DFT results

Task: estimate the PBEsol+D3 result for BaMgSbH (space group P4/nmm) (remark: doubtful).
Answer: mean electron effective mass 0.29 electron masses

Task: estimate the BEEF-vdW result for Hf4FeCuP2 (space group Pm) (+2% uniaxial strain along [001]).
Answer: density of states within about 0.2 eV of the Fermi level 0.620 states/eV per atom

Task: estimate the HSE result for the strontium hafnium sulfide SrHfS₃ (space group R3̄).
Answer: formation energy -1.95 eV per atom

Q: What does PET-OMAD-S (machine-learned potential) give for In4Al3P4Sb3 (space group R3m)?
A: The bulk modulus is 58 GPa.

Task: estimate the r²SCAN result for Hf3Pt2FeAl3 (space group P-62m).
Answer: formation energy -0.84 eV per atom

Task: estimate the SevenNet-l3i5+D3(BJ) (machine-learned potential) result for Li₂N₂C₂SO (space group Pm).
Answer: volume 14.7 Å³ per atom

In experiments on unstrained PuSb (Fm-3m), the volume is 30.15 Å³/atom (diffraction).
Task: estimate the GGA-PBEsol result for rock-salt PuSb ((001) plane strained biaxially by +0.75%).
Answer: volume 29.3 Å³ per atom

Task: estimate the LDA result for MnFePdNi intermetallic (space group Pmmm).
Answer: net magnetic moment 0.00 μB per atom

As measured, SnS (Pnma) has a formation enthalpy of -100 kJ/mol (298 K).
Task: estimate the GGA-PBEsol result for NaCl-type SnS.
Answer: formation energy -0.46 eV per atom

Q: What does PET-OMAD-S (machine-learned potential) give for the zinc indium phosphide Zn₂InP₂ (space group I4/mmm)?
A: The formation energy is 0.02 eV per atom.

Task: estimate the HSE result for Nb₃Ga₂ intermetallic (space group P4/mbm).
Answer: formation energy -0.48 eV per atom

Q: What does SCAN+rVV10 give for the mercury tin arsenide HgSnAs₂ (space group Cm) (remark: doubtful)?
A: The density of states within about 0.4 eV of the Fermi level is 0.196 states/eV per atom.

Q: What does r²SCAN give for Ta4Nb3W (space group P4/mmm) (-0.8% uniaxial strain along [100])?
A: The lattice constant c is 13.22 Å, the density is 13.91 g/cm³, the mean distance to the nearest neighbour is 2.830 Å, the shortest distance from W to its first shell of neighbours is 2.802 Å, the longest distance from W to its first shell of neighbours is 2.802 Å and the mean transverse strain is 0.315 %.

Task: estimate the N12-SX result for HgSnSeTe (space group P6₃mc) (at 1.5 gigapascals).
Answer: onset of strong absorption (10 per μm) 1.679 eV, reflectance at 589 nm 38.16 %, refractive index at 589 nm 3.768, extinction coefficient at 589 nm 1.281, refractive index at 193 nm 1.533 and extinction coefficient at 193 nm 2.273

Task: estimate the HSE result for the strontium calcium selenide Sr₂CaSe₃ (space group Cmcm) ([001]–[010] shear strain: +1.12%).
Answer: computed smallest direct gap 2.747 eV, hole mass (harmonic mean over directions) 0.387 m_e, energy relative to the unstrained cell 0.249 meV/atom and shear stress 0.246 GPa

Q: What does r²SCAN give for Y2AgGe6 (space group Amm2)?
A: The volume is 20.4 Å³ per atom.